Computed values

rVV10 gives Hf₂WS₂Se₄ in C2 a cell volume per atom of 23.1 Å³/atom.
PET-MAD-S 1.6 (machine-learned potential) gives cristobalite-type aluminium phosphate in I-4 (+0.75% uniaxial strain along [100]) a cell volume per atom of 15.6 Å³/atom. In the lab, unstrained AlPO4 (P3121) shows a volume of 12.89 Å³/atom (diffraction).
PET-OMat-S (machine-learned potential) predicts that Li₂O (lithium oxide) in P4₂/mnm (-1.2% biaxial strain in the (110) plane) has a cell volume per atom of 9.4 Å³/atom. In experiments on unstrained Li2O (Fm-3m), the volume is 8.19 Å³/atom (diffraction).
r2SCAN+rVV10 gives Zn6S3SeTe2 in P3m1 a cell volume per atom of 22.7 Å³/atom.
vdW-DF3-opt1 gives Cr₂MoNbC₂ in P4mm a cell volume per atom of 11.1 Å³/atom.
PBEsol gives chalcopyrite AgInSe2 in I-42d a cell volume per atom of 27.3 Å³/atom. Measurements on it find a volume of 27.00 Å³/atom (diffraction).
PBE0+SOC gives ScAuO2 in P63/mmc a cell volume per atom of 13.8 Å³/atom.
HSE06 predicts that V2MoMn in P4/mmm has a cell volume per atom of 12.9 Å³/atom.
r2SCAN+D4 gives 10H-silicon carbide in P3m1 (at 12 GPa) a cell volume per atom of 9.8 Å³/atom. Experimentally, SiC (P3m1) at ambient pressure has a volume of 10.34 Å³/atom (diffraction).
HSE12 predicts that beta-ZrBaP₂O₈ has a cell volume per atom of 15.1 Å³/atom.
r2SCAN gives Cu₈Ru₃Ni in P-3m1 a cell volume per atom of 12.0 Å³/atom.
PET-MAD-S 1.6 (machine-learned potential) predicts that HgMg₃S₄ in P-43m (at 3 GPa) has a cell volume per atom of 22.4 Å³/atom.
rSCAN gives Cu3Au-type SnPd₃ (+1% biaxial strain in the (110) plane) a cell volume per atom of 16.1 Å³/atom. As measured, unstrained SnPd3 (Pm-3m) has a volume of 15.71 Å³/atom (diffraction).
rVV10 gives TiZr₂S₂Se₄ in C2/m a cell volume per atom of 24.0 Å³/atom.
PBEsol gives ZnCuYCa in F-43m a cell volume per atom of 21.3 Å³/atom.
r2SCAN predicts that Pd5InSb in P4/mmm has a cell volume per atom of 17.3 Å³/atom.
PET-MAD-S 1.6 (machine-learned potential) gives NbTaCN in P-3m1 a cell volume per atom of 11.3 Å³/atom.
r2SCAN predicts that Pd₂RaBa₃O₆ in C2 has a cell volume per atom of 17.9 Å³/atom.
r2SCAN predicts that SiGe in P-3m1 has a cell volume per atom of 21.3 Å³/atom.
PET-OMAD-S (machine-learned potential) gives HfZrB4 in P6/mmm a cell volume per atom of 9.9 Å³/atom.
MACE-MPA-0 (machine-learned potential) gives Pt₆MgSi in P4/mmm a cell volume per atom of 15.1 Å³/atom.
PBEsol+U gives ZnMgO₂ in P4/nmm a cell volume per atom of 9.6 Å³/atom.
HSE06 predicts that HgPb₃SeTe₃ in Amm2 has a cell volume per atom of 33.7 Å³/atom.
MACE-MPA-0 (machine-learned potential) predicts that Nb₂Ta₃TiC₆ in P3m1 has a cell volume per atom of 11.1 Å³/atom.
SCAN+rVV10 predicts that AlIn₃P₃As in Amm2 (+2.4% biaxial strain in the (010) plane) has a cell volume per atom of 25.5 Å³/atom.
PET-OMAD-S (machine-learned potential) gives Li₆KPO₆ in R-3m a cell volume per atom of 8.6 Å³/atom.
M06-SX gives BaSi₂ (barium disilicide) in P6/mmm (-1% biaxial strain in the (11-20) plane) a cell volume per atom of 24.5 Å³/atom. As measured, unstrained BaSi2 (P6/mmm) has a volume of 26.87 Å³/atom (diffraction).
PET-OMat-S (machine-learned potential) predicts that Zr2ZnN in C2/m has a cell volume per atom of 16.3 Å³/atom.
PBEsol gives La₄Se₃SCl₄ in Pm (+1.2% biaxial strain in the (001) plane) a cell volume per atom of 24.3 Å³/atom.
r2SCAN+D3(BJ) gives TeBr₃ in Cm a cell volume per atom of 34.4 Å³/atom.
PBEsol predicts that Ag₂PtNiO₄ in P2/m (+3% uniaxial strain along [010]) has a cell volume per atom of 12.8 Å³/atom.
PET-OMat-S (machine-learned potential) gives Hg₅SSe₃Te in Imm2 a cell volume per atom of 31.2 Å³/atom.